## Ca$_2$ZrTiGe$_2$O$_{10}$ (space group P$\bar{1}$)
r2SCAN+rVV10 results
bulk modulus K: 123 GPa

## LuMoO$_4$(22$\bar{1}$) surface (space group P$\bar{1}$)
r2SCAN results
remark: perhaps lowered by a distortion
surface formation energy: 1.21 J m-2

## Ca$_3$Ti$_2$O$_7$ (space group Cmc2$_1$), K on the Ca site (KCa)
r2SCAN, against HSE06's band edges results
E$_C$ − E$_D$: 2.90 eV
acceptor energy level E$_A$ measured from the top of the valence band: 1.17 eV
ionisation energy of the defect's deepest level with respect to the closer band edge: 1.17 eV

## CuPdAsSe$_2$ (space group Cmc2$_1$)
r2SCANh results
formation enthalpy: -0.33 eV per atom

## Mn$_8$FeNi$_9$Al$_{18}$(10$\bar{1}$) surface (space group C2/m)
r2SCAN results
work function φ: 4.54 eV

## In$_9$As$_8$N (space group P1)
r2SCAN results
formation enthalpy: -0.30 eV per atom

## Mo$_3$Ni$_3$N(111) surface (space group Fd$\bar{3}$m)
r2SCAN+rVV10 results
surface formation energy: 2.84 J m-2

## AgZn4 (space group Immm)
r2SCAN results
modulus of rigidity (G): 23 GPa
modulus of elasticity: 64 GPa

## Sc$_4$CuAg$_2$ (space group I4/mmm)
r2SCAN results
highest magnetic moment on any atom: 0.37 μ_B
saturation magnetisation μ_0M_s: 0.11 T
absolute spin polarisation at the Fermi level: 14 %
energy change from FM to the most stable non-FM ordering: 5 meV per magnetic atom

## SiPN3 (space group Cc)
r2SCAN+rVV10 results
formation enthalpy: -0.86 eV per atom

## scheelite-type rubidium periodate
r2SCAN results
D$_{calc}$: 4.02 g/cm^3
ΔE vs. competing phases: 93 meV atom⁻¹
cohesive energy: 2.98 eV per atom
lab value: density = 3.918 g/cm³ (tetragonal, given as specific gravity)

## A15 Nb$_3$Ir(111) surface
r2SCAN results
work function φ: 3.81 eV

## HfFe6Ge4Si2 (space group P6/mmm)
r2SCAN results
formation enthalpy: -0.26 eV per atom

## CoO$_2$ (cobalt dioxide) (space group C2/m), (10$\bar{1}$) facet, on: anion, u: Co 4
r2SCAN+U with 4 eV on Co results
anion-site hydrogen adsorption energy ΔE$_{ads}$: -2.70 eV

## Ba6MgHf(BO3)6 (space group R-3)
HSE06 results
computed band-gap energy: 6.36 eV

## beta-Ni2As2O7 (space group C2/m)
r2SCAN results
elongation ratio of the Wulff shape: 1.25
flatness of the Wulff construction: 1.113
area fraction of the dominant facet family in the Wulff shape: 36 %
average surface energy of the equilibrium crystal shape: 0.75 J m-2
formation energy at a particle size of 5 nm: -1.205 eV per atom
sphericity of the Wulff shape: 0.91

## CaAs$_2$P (space group P$\bar{1}$)
r2SCAN results
modulus of rigidity (G): 30 GPa
modulus of elasticity: 74 GPa

## Cu$_2$CdSiSe$_4$ (space group I$\bar{4}$2m), neutral Cu vacancy (VCu)
r2SCAN results
vacancy-induced change in total magnetic moment: 0.00 μ_B

## tetragonal HfNbO4 (space group I4_1md, tetragonal), beryllium at an interstitial site (Be_i)
r2SCAN results
E$_b$ of one added Be atom: 0.17 eV
partial atomic volume of a single added Be atom: 5.8 Å3
Δμ$_{tot}$ of the cell upon incorporation of a single Be atom: 0.01 μ_B

## BiAlTeO6 (space group P312)
a fit to the RPA's screening (on r2SCAN's bands) results
range-separation parameter: 1.38 Å⁻¹

## K$_3$YV$_2$O$_8$ (space group P$\bar{3}$m1)
r2SCAN results
magnetic moment: 0.00 μB per atom

## VTc (space group Pm$\bar{3}$m)
r2SCAN results
lowest antisite pair formation energy: 1.26 eV

## Ni$_6$Cd$_2$CN (space group P4/mmm)
r2SCAN results
formation enthalpy: -0.04 eV per atom

## VP$_2$O$_7$ (space group C2/c)
r2SCAN+U results
D$_{calc}$: 3.09 g/cm^3
ΔE vs. competing phases: 20 meV atom⁻¹

## geikielite (magnesium titanate)
PBEsol results
bulk modulus K: 173 GPa
lab value: bulk modulus = 161 GPa (single crystal, high-pressure single-crystal X-ray diffraction)

## La$_2$FeGaO$_6$(21$\bar{1}$) surface (space group P2$_1$/c)
r2SCAN+U results
IP: 5.75 eV

## Sr$_7$Zr(BO$_3$)$_6$ (space group R$\bar{3}$)
derived from HSE06, and from the study of self-trapping (r2SCAN, with the carrier's self-interaction removed), with any spin-orbit correction results
computed E$_g$ (incl. any SOC shift) − STH level depth: 3.39 eV

## BiCuTe$_2$ (space group P3m1)
r2SCANh results
formation enthalpy: -0.19 eV per atom
lab value: BiCuTe2 (phase not stated): formation enthalpy = -61.3 kJ/mol, or -0.159 eV/atom (298 K, EMF)

## Cd$_3$BeS$_4$ (space group I$\bar{4}$2m)
the study of doping limits (r2SCAN, against HSE06's band edges) results
n-type doping limit (E$_{CBM}$ − E$_F$): -0.33 eV
p-type dopability limit above the valence band edge: 0.08 eV

## W3Fe2Si3 (space group P63/mcm), (21-30) surface
r2SCAN results
work function φ: 4.92 eV

## NdGaTe2 (space group Cmcm), (101) surface
r2SCAN+rVV10 results
surface formation energy: 0.63 J m-2

## Na$_2$CaV$_4$O$_{12}$ (space group P4/nbm)
r2SCAN+U results
volume: 13.9 Å3/atom